DFT (r2SCAN) predicts that the (010) facet of monoclinic beryllium zinc telluride (Be2ZnTe3) [Cc] (6.1 Å film) has a conduction band minimum below the vacuum level of 3.77 eV.

DFT (PBEsol) predicts that the (010) facet of orthorhombic strontium cadmium oxide (Sr2CdO3) [Immm] (10.1 Å film) has a conduction band minimum below the vacuum level of 2.11 eV.

DFT (LDA) gives rhombohedral BaSrSbI (11-20) [R3m] (9.8 Å film) a conduction band minimum below the vacuum level of 1.98 eV.

EV93 gives the (010) facet of monoclinic gold gallium sulfide (AuGaS2) [Cc] (4.2 Å film) a conduction band minimum below the vacuum level of 3.21 eV.

hybrid DFT (HSE06) predicts that monoclinic Cd3Zn2S3Te2 (010) [Cm] (6.3 Å film) has a conduction band minimum below the vacuum level of 3.49 eV.

hybrid DFT (HSE06) gives the (100) surface of HfGeSi2O8 [Cmm2] (9.2 Å film) a conduction band minimum below the vacuum level of 5.19 eV.

DFT (r2SCAN) gives orthorhombic GaAl4PSb4 (100) [Imm2] (6.4 Å film) a conduction band minimum below the vacuum level of 4.86 eV.

PBEsol+D3(BJ) predicts that the (001) facet of cubic strontium tin fluoride (SrSnF6) [Fm-3m] (17.5 Å film) has a conduction band minimum below the vacuum level of 4.23 eV.

optPBE-vdW gives the (010) surface of PbSnS3 [Pnma] (3.9 Å film) a conduction band minimum below the vacuum level of 3.95 eV.

r2SCAN+D3(BJ) gives the (11-20) surface of BaCuSb [P63/mmc] (4.5 Å film) a conduction band minimum below the vacuum level of 2.34 eV.

DFT (LDA) gives orthorhombic strontium arsenide (010) [Immm] (8.9 Å film) a conduction band minimum below the vacuum level of 2.10 eV.

SCAN gives tetragonal Fr2AsOF5 (100) [I4mm] (6.4 Å film) a conduction band minimum below the vacuum level of 1.80 eV.

r2SCAN+D3(BJ) predicts that the (010) facet of monoclinic indium gallium aluminum antimonide (InGa3AlSb5) [Cm] (6.6 Å film) has a conduction band minimum below the vacuum level of 4.55 eV.

rVV10 gives a sheet of trigonal Zr3S5Te [P31m] (2 layers) (remark: doubtful) a conduction band minimum below the vacuum level of 5.25 eV.

HISS gives a sheet of CaO4Cl2 a conduction band minimum below the vacuum level of 0.79 eV.

EV93 predicts that a sheet of MoTe2 [P-6m2] (1 layer) has a conduction band minimum below the vacuum level of 3.36 eV. Experimentally, MoTe2 (P63/mmc) has an electron affinity of 4.14 eV (film, 5.6 nm, UPS valence edge combined with the Tauc gap).